## orthorhombic TiCu<sub>3</sub>LiS<sub>4</sub> (Fmm2, no. 42)
HSE results
computed bandgap: 2.42 eV
measured: TiCu3LiS4 (P-43m): band gap = 2.23 eV (powder, diffuse reflectance)

## hexagonal caesium dithionate (Cs<sub>2</sub>S<sub>2</sub>O<sub>6</sub>) (P6<sub>3</sub>mc, no. 186)
GGA-PBE results
computed bandgap: 5.07 eV

## triclinic beryllium tungstate (BeWO<sub>4</sub>) (P-1, no. 2)
HSE results
computed bandgap: 5.15 eV

## hexagonal Zn<sub>3</sub>Ni<sub>3</sub>Mg<sub>4</sub> (P6<sub>3</sub>/mmc, no. 194)
r²SCAN results
computed bandgap: 0.00 eV

## TlCuO (I-4m2)
r²SCAN+rVV10 results
computed bandgap: 0.77 eV

## hexagonal AlInO<sub>3</sub> (P6<sub>3</sub>/mmc, no. 194)
HSE results
computed bandgap: 4.06 eV

## tetragonal NiGdSrO<sub>4</sub> (I4mm, no. 107)
r²SCAN results
computed bandgap: 0.00 eV

## monoclinic AgSiAsS<sub>4</sub> (P2<sub>1</sub>, no. 4)
HSE results
computed bandgap: 2.85 eV

## monoclinic AuAgRb<sub>2</sub>I<sub>6</sub> (P2<sub>1</sub>, no. 4)
HSE results
computed bandgap: 0.96 eV

## tetragonal ScNd<sub>2</sub>Si<sub>2</sub> (P4/mbm, no. 127)
GGA-PBE results
remark: 4f levels left out
computed bandgap: 0.00 eV

## monoclinic Cr<sub>3</sub>RbO<sub>8</sub> (C2/m, no. 12)
r²SCAN results
computed bandgap: 1.50 eV

## cubic ordered Rb<sub>3</sub>Ta<sub>0.5</sub>Nb<sub>0.5</sub>Se<sub>4</sub> (F-43m, no. 216)
HSE results
computed bandgap: 3.44 eV

## rhombohedral lead zinc tungstate (Pb<sub>2</sub>ZnWO<sub>6</sub>) (R-3, no. 148)
DD-r²SCANH with spin-orbit coupling results
computed bandgap: 3.67 eV

## triclinic Mn<sub>4</sub>NBr<sub>5</sub> (P1, no. 1)
r²SCAN+U+rVV10 results
computed bandgap: 2.41 eV

## Li3AlH6 (R-3)
GGA-PBE results
computed bandgap: 3.59 eV

## rhombohedral Be<sub>4</sub>HfC<sub>3</sub> (R-3m, no. 166)
r²SCAN+rVV10 results
computed bandgap: 0.00 eV

## Rb3SbS3 (P213)
an optimally tuned hybrid with spin-orbit coupling results
computed bandgap: 4.57 eV

## BaHg2ZnSe4 (I222)
HSE results
computed bandgap: 1.67 eV

## monoclinic BeLiN (P2<sub>1</sub>/c, no. 14)
r²SCAN results
computed bandgap: 3.25 eV

## monoclinic Au<sub>2</sub>Cu<sub>3</sub>O<sub>6</sub> (C2, no. 5)
HSE results
computed bandgap: 1.69 eV

## monoclinic In<sub>2</sub>CuKSe<sub>4</sub> (Cc, no. 9)
r²SCAN results
computed bandgap: 0.97 eV

## LuMg2 (Fd-3m)
r²SCAN results
computed bandgap: 0.00 eV

## cubic ReAgBa<sub>2</sub>O<sub>6</sub> (Fm-3m, no. 225)
DD-r²SCANH with spin-orbit coupling results
computed bandgap: 2.52 eV

## triclinic Ir<sub>5</sub>Se<sub>6</sub>Br<sub>3</sub> (P1, no. 1)
HSE results
computed bandgap: 1.01 eV